Si2CGe in Cm was studied in DFT-PBEsol, where its a-axis lattice constant equals 12.60 Å, its lattice parameter b equals 3.450 Å, its lattice parameter c equals 6.121 Å, its density equals 3.885 g/cm^3, its mean nearest-neighbor separation equals 2.039 Å and its conventional unit cell angle β equals 115.2 degrees. Within DFT (r2SCAN), a 2D sheet of GaTe (constrained to the GaSe lattice) is found to have a conduction band minimum below the vacuum level of 3.5 eV. Cd2AlO4 in Fd-3m was studied in PET-OMat-S (machine-learned potential), where its polycrystalline shear modulus in the Voigt-Reuss-Hill approximation equals 31.47 GPa, its E_VRH equals 87.35 GPa, its VRH Poisson's ratio equals 0.388, its isotropic aggregate V_P equals 5.430 km s⁻¹, its speed of sound (shear waves, polycrystal) equals 2.325 km s⁻¹ and its elastic Debye temperature θ_D equals 333.8 K. Within SevenNet-l3i5 (machine-learned potential), SrAl2TiO6 in P4/mmm is found to have an E_form of -2.6 eV/atom. Within DFT-PBEsol, tetragonal perovskite BaTiO3 (-1% equibiaxial strain in (001)) is found to have a low-frequency dielectric constant of 233. Experiment gives unstrained BaTiO3 (P4mm) a static permittivity of 1200 (at 3 GHz). Within DFT-PBE, Pb2NbZrO6 in Fm-3m (+0.5% uniaxial strain along [110]) is found to have a volume of 14 Å³/atom. Within DFT (LDA), HfZr2NbO8 in Cm (remark: doubtful) is found to have a density of states N(E) averaged over approximately E_F ± 0.4 eV of 0.282 states/eV per atom. WS2 in P63/mmc was studied in PBE+D3(BJ), where its volume equals 17 Å³/atom. Experimentally, it has a volume of 17.68 Å³/atom (diffraction).